Simulation summary

LiTaRu2 (Fm-3m) was studied in r2SCAN, where its volume per atom equals 14.0 Å^3/atom. Within HSE06, KLa<sub>2</sub>NbO<sub>6</sub> (No. 14) is found to have a theoretical minimum vertical gap between the valence and conduction bands of 5.30 eV. Within r2SCAN, wurtzite lanthanum nitride is found to have a volume per atom of 22.1 Å^3/atom. In experiments on LaN (Fm-3m), the volume is 18.62 Å³/atom (diffraction). Cu<sub>3</sub>CdTi<sub>4</sub>O<sub>12</sub> (No. 204) was studied in r2SCAN, where its mass per unit volume equals 5.66 g/cc, its formation energy ΔE<sub>cp</sub> relative to the most competing phases equals 28 meV per atom and its cohesive energy per atom equals 5.61 eV per atom. Within r2SCAN, KNi<sub>2</sub>TeSe (No. 123) (remark: the magnetic order is undecided) is found to have a largest atomic magnetic moment of 0.81 Bohr magnetons, a magnetic polarization J of 0.20 T, a magnitude of the spin polarization at the Fermi level of 36 % and an energy gain of the FM state over the most stable alternative spin configuration of 2 meV per magnetic atom. KMnAs (No. 129) (transition: Néel) was studied in r2SCAN+rVV10 fit to orders, Monte Carlo, where its Néel temperature T<sub>N</sub> from a fit to the energies of magnetic orderings equals 521 K. Within r2SCAN+D4, C<sub>5</sub>H<sub>4</sub>Se<sub>3</sub> (No. 36) is found to have a volume per atom of 15.0 Å^3/atom. Ca<sub>2</sub>VO<sub>4</sub> (No. 141) was studied in r2SCAN+U, where its mass per unit volume equals 3.51 g/cc and its formation energy ΔE<sub>cp</sub> relative to the most competing phases equals 131 meV per atom. Sr<sub>2</sub>HgWO<sub>6</sub> (No. 87) was studied in r2SCAN+rVV10, where its total magnetic moment per atom equals 0.00 μB per atom. UPuCl<sub>8</sub> (No. 82) was studied in r2SCAN+U, where its largest atomic magnetic moment equals 3.96 Bohr magnetons, its magnetic polarization J equals 0.27 T and its energy gain of the FM state over the most stable alternative spin configuration equals 2 meV per magnetic atom. LiCo<sub>4</sub>Se<sub>4</sub> (No. 25) was studied in r2SCAN, where its total magnetic moment per atom equals 0.00 μB per atom. Within r2SCAN+U, BaPbCo<sub>2</sub>O<sub>6</sub> (No. 149) is found to have a theoretical minimum vertical gap between the valence and conduction bands of 2.67 eV. CsNa<sub>2</sub>Sb (No. 59) was studied in r2SCAN, where its formation energy equals -0.57 eV per atom. CaBeCl<sub>4</sub> (No. 88) was studied in PBE0, where its volume per atom equals 21.6 Å^3/atom. Within r2SCAN+U, KCoO<sub>2</sub> (No. 154) is found to have a mass per unit volume of 3.49 g/cc and a formation energy ΔE<sub>cp</sub> relative to the most competing phases of 37 meV per atom. As measured, KCoO2 (tetragonal, P4/nmm) has a density of 3.65 g/cm³ (powder, directly measured, not X-ray density). Within r2SCAN+U, Cu<sub>2</sub>Mg<sub>3</sub>Co<sub>5</sub>O<sub>10</sub> (No. 2) is found to have a largest atomic magnetic moment of 2.58 Bohr magnetons, a magnetic polarization J of 0.79 T and an energy gain of the FM state over the most stable alternative spin configuration of 3 meV per magnetic atom.